We ran GGA-PBEsol on potassium trifluoronickelate [I4/mcm, tetragonal] (remark: not the ground state) and found that its mean atomic volume is 12.8 Å3/atom. We ran PBE+D3 on ordered Ga0.5Al0.5As0.5Sb0.5 [P3m1, trigonal] (+1.2% uniaxial strain along [1-100]) and found that its mean atomic volume is 26.8 Å3/atom. We ran GGA-PBEsol on MnHgSSe [Cm, monoclinic] (+3% biaxial strain in the (001) plane) and found that its mean atomic volume is 25.1 Å3/atom. We ran PET-OMAD-S (machine-learned potential) on InV4C3 [P6_3/mmc, hexagonal] (+4.5% biaxial strain in the (0001) plane) and found that its mean atomic volume is 11.4 Å3/atom. We ran r2SCAN meta-GGA on InS [Pnma] and found that its mean atomic volume is 23.4 Å3/atom. Measurements on it find a volume of 23.28 Å³/atom (diffraction). When ordered Mo0.25W0.75S2 [Imm2, orthorhombic] (-1.2% uniaxial strain along [001]) is calculated with PBE+D3(BJ), the mean atomic volume is 17.2 Å3/atom. When ordered Ta5Ge1.5Si1.5 [Fmm2, orthorhombic] (+2.4% uniaxial strain along [100]) is calculated with MACE-MPA-0 (machine-learned potential), the mean atomic volume is 16.3 Å3/atom. We ran GGA-PBEsol on Ag3Li3PAs [P3m1, trigonal] and found that its mean atomic volume is 16.3 Å3/atom. When iron disilicide [P4/mmm, tetragonal] (-0.75% uniaxial strain along [100]) is calculated with PET-OMat-S (machine-learned potential), the mean atomic volume is 12.5 Å3/atom. When unstrained FeSi2 (P4/mmm) is measured, the volume is 12.88 Å³/atom (diffraction). We ran PBE+U on Mg2MnAs2O8 [P21/c] and found that its mean atomic volume is 14.4 Å3/atom. When Al2GaSb2As [Imm2, orthorhombic] is calculated with GGA-PBE, the mean atomic volume is 27.8 Å3/atom. When Y4Bi2NbSbS14 [C2/m] is calculated with GGA-PBE, the mean atomic volume is 24.7 Å3/atom. When aluminum orthotantalate [P-4m2, tetragonal] (at 4.5 GPa) is calculated with CHGNet 0.3.0 (machine-learned potential), the mean atomic volume is 9.9 Å3/atom. In experiments on AlTaO4 (C2/m) at ambient pressure, the volume is 11.73 Å³/atom (diffraction). When ReMoS4 [P-6m2, hexagonal] is calculated with rev-vdW-DF2, the mean atomic volume is 17.6 Å3/atom. When zinc orthosilicate phase II (-1% biaxial strain in the (001) plane) is calculated with rigid-ion Morse (force field), the mean atomic volume is 11.3 Å3/atom. In the lab, unstrained Zn2SiO4 (R-3) shows a volume of 12.42 Å³/atom (diffraction). We ran GGA-PBEsol on ZnIn [Pm-3m] and found that its mean atomic volume is 20.3 Å3/atom. We ran GGA-PBEsol on ordered Hf0.5Ti0.5NbO4 [Pm, monoclinic] (-2.4% uniaxial strain along [100]) and found that its mean atomic volume is 11.5 Å3/atom. When GaIn2As3 [P6_3mc, hexagonal] (-1% biaxial strain in the (0001) plane) is calculated with PBEsol+D3(BJ), the mean atomic volume is 25.2 Å3/atom. When aluminum oxide chloride [Pmmn, orthorhombic] (-1% uniaxial strain along [100]) is calculated with r²SCAN+rVV10, the mean atomic volume is 14.6 Å3/atom. When unstrained AlOCl (Pmmn) is measured, the volume is 16.71 Å³/atom (diffraction). We ran GFN1-xTB (tight binding) on spinel MgGa2O4 [Fd-3m] (at 3 GPa) and found that its mean atomic volume is 10.7 Å3/atom. We ran TPSS on ZrHf2CN [R3m, rhombohedral] and found that its mean atomic volume is 14.7 Å3/atom. We ran PET-OMat-S (machine-learned potential) on EuMg [Pm-3m, cubic] (-2% uniaxial strain along [001]) and found that its mean atomic volume is 31.9 Å3/atom. We ran MS2 on WSe3 [P4/nmm] and found that its mean atomic volume is 35.1 Å3/atom. We ran rev-vdW-DF2 on Sn2WZrS4 [P-6m2, hexagonal] and found that its mean atomic volume is 22.1 Å3/atom. When CoCu3 [Pmmm] is calculated with SevenNet-l3i5 (machine-learned potential), the mean atomic volume is 11.6 Å3/atom. We ran DFT-LDA on ordered Hg0.5Zn0.5Se0.5Te0.5 [R3m, rhombohedral] (+2% uniaxial strain along [11-20]) and found that its mean atomic volume is 27.4 Å3/atom. When ordered Ga0.75Al0.25N [P-43m, cubic] is calculated with GFN1-xTB (tight binding), the mean atomic volume is 12.8 Å3/atom. When Sr2RuZrO6 [I4/m] is calculated with GGA-PBEsol, the mean atomic volume is 12.8 Å3/atom. We ran MS2 on Al4Ni [C2/m, monoclinic] (at 15 GPa) and found that its mean atomic volume is 12.9 Å3/atom. When LiC [Immm, orthorhombic] is calculated with SCAN, the mean atomic volume is 11.6 Å3/atom. When LiC (Immm) is measured, the volume is 11.99 Å³/atom (diffraction). We ran GGA-PBEsol on ordered Ga0.4Al0.6As0.6Sb0.4 [R3m, rhombohedral] (+2% biaxial strain in the (11-20) plane) and found that its mean atomic volume is 26.0 Å3/atom. When MgLa4OS6 [P6_3mc, hexagonal] (+1% uniaxial strain along [0001]) is calculated with r2SCAN meta-GGA, the mean atomic volume is 22.6 Å3/atom.